Calculated properties

| crystal | symmetry | case | theory | remark | bulk modulus [GPa] | experiment |
|---|---|---|---|---|---|---|
| PbSiGe2 | P-4m2 | on the lattice of SnSiGe2 | DFT (PBEsol) | doubtful: differences from other cells or methods may come from unequal k-meshes, smearings or other settings | 69 | - |
| tetragonal SrSnTi₂O₆ | P4/mmm, #123 | - | MACE-MPA-0 (machine-learned potential) | - | 179 | - |
| trigonal AuCuSn₂ | P3̄m1, #164 | - | DFT (PBEsol) | - | 93 | - |
| L12 LuAl₃ | Pm3̄m, #221 | - | PET-OMAD-S (machine-learned potential) | - | 64 | - |
| In2GaNAs2 | P3m1 | - | DFT (PBEsol) | - | 73 | - |
| orthorhombic ordered Sr₀.₅Ca₁.₅ZnP₂ | Amm2, #38 | - | PET-MAD-S 1.6 (machine-learned potential) | - | 42 | - |
| CsAg2I3 | Cmcm | - | DFT (PBEsol) | - | 11 | - |
| monoclinic MnSeTe | P2₁/c, #14 | - | PET-OMat-S (machine-learned potential) | - | 96 | - |
| Co2GaSn | P4/mmm | - | SevenNet-l3i5 (machine-learned potential) | doubtful: it relaxed to a cell whose proportions differ from the given one's by over 8% | 135 | - |
| monoclinic ScInAl₂O₆ | Cm, #8 | - | MACE-MPA-0+D3(BJ) (machine-learned potential) | - | 157 | - |
| tetragonal YPS₄ | I4̄, #82 | - | PET-OMAD-S (machine-learned potential) | doubtful: the cell is unstable against strain in DFT | 31 | - |
| rhombohedral ordered Al₀.₅Sc₀.₂₅In₀.₂₅N | R3m, #160 | - | PET-MAD-S 1.6+D3(BJ) (machine-learned potential) | - | 235 | - |
| cubic Lu₂HgS₄ | Fd3̄m, #227 | - | DFT (PBE) | - | 64 | - |
| zinc-blende HfC | - | - | DFT (PBEsol) | - | 167 | HfC (Fm-3m): bulk modulus 242 GPa (room-temperature experiment of Brown et al. 1966) |
| Li2PdAl | F-43m | on the lattice of Li2AgAl | PET-MAD-S 1.6 (machine-learned potential) | - | 45 | - |
| tetragonal VCu₂Ge | P4/mmm, #123 | - | SevenNet-l3i5 (machine-learned potential) | - | 156 | - |
| MAB phase Mo₂AlB₂ | - | - | DFT (PBEsol) | - | 250 | - |
| rhombohedral TaVMoC₂ | R3m, #160 | - | PET-OMat-S (machine-learned potential) | - | 256 | - |
| bcc Nb | - | - | PW91 | - | 175 | bulk modulus 170.2 GPa (300 K) |
| orthorhombic ordered Ga₀.₅Al₀.₅N | Pmn2₁, #31 | - | DFT (PBEsol) | - | 196 | - |
| ZnSnO3 | C2/m | - | rigid-ion Morse (force field) | - | 149 | - |
| rhombohedral ZnSiO₃ | R3m, #160 | - | MACE-MPA-0+D3(BJ) (machine-learned potential) | - | 76 | ZnSiO3 (ilmenite): bulk modulus 216 GPa (K' assumed 4, static compression XRD) |
| tetragonal ordered Ge₂.₅Si₀.₅N₄ | I4̄, #82 | - | PET-OMAD-S (machine-learned potential) | - | 199 | - |
| rhombohedral LiW₆Se₈ | R3̄, #148 | - | GFN1-xTB (tight binding) | - | 61 | - |